| compound | symmetry | theory | incompressibility [GPa] | experiment |
|---|---|---|---|---|
| Ti3B3N | #63 | r2SCAN meta-GGA | 249 | - |
| Nb7B4C4 | #71 | r2SCAN meta-GGA | 293 | - |
| Pt-Ni-Al compound Pt2NiAl | #139 | r2SCAN meta-GGA | 221 | - |
| AlAgP2O7 | #14 | r2SCAN meta-GGA | 112 | - |
| hafnium zirconium phosphide (HfZr3P4) | #156 | r2SCAN meta-GGA | 144 | - |
| ErFe4Al8 | I4/mmm | r2SCAN meta-GGA | 121 | - |
| TiCoNiRh | Pmmm | r2SCAN meta-GGA | 204 | - |
| Ba2Au3GaAl4 | P-4m2 | r2SCAN meta-GGA | 70 | - |
| Er2Sn2O7 | Fd-3m | r2SCAN meta-GGA | 193 | bulk modulus 193.5 GPa (powder, ultrasonic resonance) |
| C16H4N2S2F6 | P-1 | r²SCAN+rVV10 | 16 | - |
| Cu4CrSe4 | I-42m | r2SCAN meta-GGA | 67 | - |
| gittinsite (ZrCaSi2O7) | - | r2SCAN meta-GGA | 147 | - |
| Al2Rb2Si3O10 | #43 | r2SCAN meta-GGA | 30 | - |
| Cu2CoB2O6 | P21/c | r²SCAN+U | 112 | - |
| zirconium ruthenium silicide (Zr2Ru3Si4) | #15 | r2SCAN meta-GGA | 207 | - |
| strontium manganese titanium oxide (Sr3MnTi2O9) | #164 | r²SCAN+U | 188 | - |
| Cr2P5O16 | #13 | r²SCAN+U | 46 | - |
| ZnMg2BN3 | #194 | r2SCAN meta-GGA | 119 | - |
| gold indium selenide (AuInSe2) | #121 | r²SCAN+rVV10 | 26 | - |
| TlBF4 | #62 | r2SCAN meta-GGA | 22 | bulk modulus 16.8 GPa |
| La5Si2As2 | #64 | r²SCAN+rVV10 | 66 | - |
| bismuth nickel tin oxide (Bi2NiSnO6) | #14 | r²SCAN+U | 159 | - |
| silver cobalt fluoride (AgCoF5) | #15 | r²SCAN+U | 35 | - |
| silver copper indium sulfide (AgCu2InS4) | #121 | r2SCAN meta-GGA | 75 | - |
| barium gold silicide (BaAu6Si) | #166 | r2SCAN meta-GGA | 92 | - |
| cobalt vanadium oxide (CoVO4) | #63 | r²SCAN+U | 122 | - |
| Sr-Zr-Rh compound SrZrRh | #129 | r2SCAN meta-GGA | 47 | - |
| La2Sc3In4 | P21/c | r2SCAN meta-GGA | 60 | - |
| Ti-Pt compound TiPt5 | #65 | r2SCAN meta-GGA | 257 | - |
| La2Rh4P3 | I-4m2 | r2SCAN meta-GGA | 156 | - |
| NiS3O9 | #9 | r²SCAN+U | 30 | - |
| Y3RhPt2In2Sn | Amm2 | r2SCAN meta-GGA | 111 | - |